First-principles data

Calculations on LaIr2Al2 (space group I4/mmm) with SOGGA yield a volume of 18.5 Å³ per atom. With PBEsol, we obtain for monoclinic Mg₂Ge₂P₃As (space group No. 6) (-1% uniaxial strain along [001]) a volume of 22.7 Å³ per atom. Calculations on hexagonal Co₇Ir (space group No. 187) with r²SCAN yield a volume of 11.2 Å³ per atom. With r2SCAN+D3(BJ), we obtain for trigonal Hf₂SnS₄Se₂ (space group No. 156) (-0.75% biaxial strain in the (0001) plane) a volume of 23.2 Å³ per atom. With MACE-MPA-0 (machine-learned potential), we obtain for Co4Pd3Ru (space group Immm) a volume of 13.2 Å³ per atom. With PBEsol, we obtain for monoclinic RuPt₅ (space group No. 12) (at 16 GPa) a volume of 14.1 Å³ per atom. Calculations on MnFe6Co (space group P4/mmm) (-0.75% uniaxial strain along [001]) with MEAM (force field) yield a volume of 11.7 Å³ per atom. Calculations on Mg2PtAl (space group P63/mmc) with r²SCAN yield a volume of 17.7 Å³ per atom. Calculations on orthorhombic Ti₂Co₃NiAl₁₀ (space group No. 38) with MACE-MPA-0 (machine-learned potential) yield a volume of 13.8 Å³ per atom. Calculations on monoclinic Cu₂ZnGeS₂Se₂ (space group No. 5) with PBEsol yield a volume of 19.7 Å³ per atom. Calculations on tetragonal Fe₈Si (space group No. 139) (no spin) with PBEsol yield a volume of 10.0 Å³ per atom. Calculations on cubic Ba₄As₂S (space group No. 227) with r2SCAN-L yield a volume of 43.7 Å³ per atom. Experiment gives unstrained BN (F-43m) a volume of 5.91 Å³/atom (diffraction). Calculations on cubic BN (space group No. 216) (-2% biaxial strain in the (111) plane) with PBEsol yield a volume of 5.7 Å³ per atom. Calculations on rhombohedral Fe₇Cr₆ (space group No. 166) with PBEsol (remark: doubtful) yield a volume of 10.7 Å³ per atom. With PBEsol, we obtain for tetragonal Cs₂InH₅ (space group No. 123) a volume of 21.0 Å³ per atom. With PBEsol, we obtain for rhombohedral Pb₄SSe₂Te (space group No. 166) (R3m order with 40% unlike pairs) a volume of 28.9 Å³ per atom.